According to DFT-PBEsol, orthorhombic Ag$_3$TeSe$_2$ (space group Imm2) has a ρ of 6.92 g/cm3, an E$_{compound}$ − E$_{competing}$ phases of 96 meV/atom and a total DOS at the Fermi energy of 0.58 per eV per atom.
According to r2SCAN, on the structure from HSE06, monoclinic LiCuGe$_2$Te$_3$ (space group Cm) has an electronic contribution to the dielectric constant (r2SCAN) of 21.81.
At the DFT (r2SCAN) level, a (021)-oriented surface of orthorhombic CaDy$_2$Ta$_2$WN$_6$ (space group Pnma) shows a γ$_{surf}$ of 1.69 J/m2.
According to perturbation theory (r2SCAN), tetragonal Hg$_2$Cd$_2$ZnTe$_5$ (space group I$\bar{4}$m2) has an electronic contribution to the dielectric constant as entered in AMSET of 10.0.
According to DFT (r2SCAN), orthorhombic Ni$_3$Si$_2$ (space group Cmcm) has a ρ of 6.66 g/cm3, an E$_{compound}$ − E$_{competing}$ phases of 72 meV/atom, a cohesive energy of 5.08 eV atom⁻¹ and a total DOS at the Fermi energy of 0.34 per eV per atom. When Ni3Si2 (orthorhombic, Cmc21) is measured, the density is 6.75 g/cm³.
At the r2SCAN+rVV10 level, monoclinic Rb$_3$Ge$_2$Br$_7$ (space group P2$_1$/c) shows an atomic volume of 33.6 Å3/atom. As measured, it has a volume of 34.77 Å³/atom (diffraction).
At the G0W0 from r2SCAN level, orthorhombic SiO(SO$_3$) (space group Pna2$_1$) (gap: G0W0) shows a computed minimum direct G0W0 band gap without excitonic effects of 8.92 eV.
According to hybrid DFT (HSE06), Ag2InBS4 (space group I-4) has a computed minimum direct band gap of 2.39 eV.
At the r2SCAN, of the electrons alone, at long wavelengths level, karrooite (MgTi2O5) (space group Cmcm) shows an optical birefringence of 0.162 and a real part of the refractive index of 2.239. In experiments on it, the refractive index is 2.23 (at 589 nm, greatest principal value).
According to r2SCAN+rVV10, from the Fermi surface, ScIn4S7 (space group C2/m) has a mean plasma frequency of 1.94 eV.
According to Boltzmann equation in r2SCAN, rhombohedral Pb$_7$Mn$_2$Si$_6$O$_{21}$ (space group R3c) (temperature: 300) has a mean fractional phonon linewidth ⟨Γ/ω⟩ at room temperature from r²SCAN of 4.2 % and a relative coherence contribution to the lattice thermal conductivity at room temperature (r2SCAN) of 45 %.
At the hybrid DFT (HSE06) level, CaSn4Te5 (space group Imm2) shows a computed minimum direct band gap of 0.55 eV.
At the r2SCAN+rVV10 level, the (041) surface of K2PdP2 (space group Cmcm) shows a workfunction of 1.96 eV.
According to strained cells' stresses (r2SCAN+rVV10), trigonal CsKSn$_2$Sb$_2$ (space group P3m1) (temperature: 300, bands: hse06, carriers: electrons, doping: 19) has a longitudinal elastic modulus (AMSET input) of 45 GPa.
According to DFT (r2SCAN), rhombohedral Sc$_3$Zr$_2$N$_5$ (space group R$\bar{3}$m) has a computed E$_{gap}$ of 0.00 eV.
At the Boltzmann equation in r2SCAN+U level, cubic W$_4$O$_7$ (space group Fd$\bar{3}$m) (temperature: 300) shows a mean phonon Γ/ω (r2SCAN+U, 300 K) of 1.1 %.
According to r2SCAN+rVV10, trigonal Mg$_3$CdPo$_4$ (space group P$\bar{3}$m1) has a net magnetic moment μ of 0.00 Bohr magnetons per atom.
According to phonons alone in r2SCAN, at 300 K, Li2ZnGa (space group F-43m) (spin-orbit: if heavy) has an electron-phonon resistivity ρ$_e$-ph at room temperature of 7.06 uOhm cm and a r2SCAN electron mean free path at room temperature, including any spin-orbit correction of 15.4 nm.
At the phonons at Γ and the response to a field (r2SCAN) level, monoclinic Tl$_2$CuCdScTe$_4$ (space group Cm) shows a zero-frequency dielectric constant ε(0) given to AMSET of 25.9 and an effective polar-optical-phonon (POP) energy of 12 meV.
At the r2SCAN0 level, triclinic Cs$_2$RbBa$_2$W$_2$O$_8$(AsO$_4$) (space group P$\bar{1}$) shows an enthalpy of formation of -2.44 eV atom⁻¹.
At the DFT (r2SCAN) level, hexagonal C$_8$F (space group P$\bar{6}$m2) shows a ρ of 2.10 g/cm3, an E$_{compound}$ − E$_{competing}$ phases of 219 meV/atom, a cohesive energy of 6.93 eV atom⁻¹ and a total DOS at the Fermi energy of 0.13 per eV per atom.
According to r2SCAN, from the optical spectrum, CrB-type ScSi (space group Cmcm) has an intraband plasma energy ħω_p of 4.01 eV.
According to DFT-PBEsol, MgTi3Ta2N6 (space group C2/m) has a ρ of 8.73 g/cm3, an E$_{compound}$ − E$_{competing}$ phases of 73 meV/atom and a total DOS at the Fermi energy of 0.32 per eV per atom.
According to DFT (r2SCAN), tetragonal K$_2$SnTe$_5$ (space group I4/mcm) (temperature: 300) has a κ$_L$,c(300 K) from DFT (r2SCAN) + phonon BTE of 0.90 W/(m K).
According to GW (G0W0 from HSE06), monoclinic HfSe$_2$S (space group P2$_1$/m) (start: HSE06) has a computed E$_{gap}$ of 1.12 eV.
At the linear response in r2SCAN level, cubic Rb$_3$Po$_4$O$_{12}$ (space group Im$\bar{3}$m) shows an e-ph coupling parameter λ from the r²SCAN meta-GGA of 0.73.
At the DFT (r2SCAN) level, monoclinic In$_2$W$_3$O$_{12}$ (space group Pm) shows a static dielectric constant of 4.9.
According to hybrid DFT (HSE06), Li4Tl(CN2)2(NH2) (space group Cmm2) has a computed minimum direct band gap of 3.15 eV.
At the Boltzmann equation in r2SCAN+rVV10 level, tetragonal Na$_2$MgSi (space group P4/nmm) shows a fractional contribution of intermode tunnelling to κ$_{ph}$ at room temperature from the phonon Boltzmann equation in r2SCAN of 15.68 %, a ratio of κ$_L$ in the most conductive direction to that in the least conductive at room temperature (Boltzmann transport, r²SCAN) of 1.28, a smallest principal value of the lattice thermal conductivity tensor at room temperature from the Boltzmann transport equation with r²SCAN of 1.67 W/(m K), a mean fractional phonon linewidth at room temperature from r²SCAN Boltzmann transport calculations of 3.69 % and a mean κ$_{lat}$ at room temperature obtained by solving the phonon Boltzmann equation with r2SCAN force constants of 1.98 W/(m K).
According to DFT (r2SCAN), rhombohedral MgSnAsP (space group R3m) has an elastic shear modulus of 40 GPa and a Young's modulus (Y) of 101 GPa.
According to DFT (r2SCAN), trigonal Hf$_{14}$Zr$_2$C$_9$ (space group P3m1) has an rms Fermi velocity of 3.01 10⁵ m/s, an intraband plasma frequency for a-axis polarisation of 3.19 eV, a plasma frequency along the b axis of 3.19 eV, an intraband plasma frequency for c-axis polarisation of 0.70 eV and a middle plasma frequency divided by the lowest of 4.5.
According to DFT (r2SCAN), hexagonal CuBe (space group P6$_3$/mmc) has a net magnetic moment μ of 0.00 Bohr magnetons per atom.